| formula | symmetry | measured | method | volume per atom [Å^3/atom] |
|---|---|---|---|---|
| Y4Au3Ge | No. 25 | - | r2SCAN meta-GGA | 23.8 |
| Sr3Bi2O | No. 63 | - | r2SCAN meta-GGA | 31.1 |
| HfZr2Si2 | No. 127 | - | r2SCAN meta-GGA | 18.5 |
| Sc3Ga5O12 | Ia-3d | - | HSE06+D3 | 10.4 |
| LaAuO3 | No. 57 | volume = 15.02 Å³/atom (diffraction) | HSE06 hybrid DFT | 15.1 |
| YAlCO | R-3m | - | rev-vdW-DF2 | 13.3 |
| Mn3PdS6 | C2/m | - | r2SCAN meta-GGA | 18.2 |
| FeCo4Al | No. 12 | - | r2SCAN+rVV10 | 11.3 |
| Cd2GeS4 | I-42m | - | r2SCAN meta-GGA | 25.4 |
| La2GaGe2 | No. 12 | - | r2SCAN+rVV10 | 25.0 |
| Pd2InAs | No. 14 | - | r2SCAN meta-GGA | 17.9 |
| Mn3PdN antiperovskite | - | volume = 12.60 Å³/atom (diffraction) | r2SCAN meta-GGA | 12.6 |